MnSe2 in P-3m1
functional: r²SCAN-L
average DOS within approximately ±0.2 eV of the Fermi level: 0.369 states/eV per atom
avg. Fermi velocity v_F: 2.961 10⁵ m/s
spin polarization P close to the Fermi level: 25.66 %
max. atomic spin moment m_s: 3.084 Bohr magnetons
experiment: MnSe2 (cubic, Pa-3): ordered moment = 5 μB (for Mn, 4.2 K)

cubic Laves phase EuRh2, -3.6% biaxial strain in the (001) plane, other dimensions held
functional: BEEF-vdW
average DOS within approximately ±0.2 eV of the Fermi level: 2.436 states/eV per atom
spin polarization P close to the Fermi level: 75.00 %
max. atomic spin moment m_s: 6.495 Bohr magnetons
elastic strain energy: 45.64 meV per atom
mean in-plane stress (negative in compression): -11.51 GPa

La2AgHg in Fm-3m
functional: GGA-PBEsol
remark: doubtful
average DOS within approximately ±0.2 eV of the Fermi level: 1.164 states/eV per atom

L12 Fe3Ge, +2% uniaxial strain along [001]
functional: PBEsol+SOC
average DOS within approximately ±0.2 eV of the Fermi level: 0.780 states/eV per atom
max. atomic spin moment m_s: 2.147 Bohr magnetons
maximum magnitude of the site-projected orbital moment: 0.064 Bohr magnetons
experiment: unstrained Fe3Ge (Pm-3m): ordered moment = 2.2 μB (for Fe, magnetization and Mossbauer spectroscopy)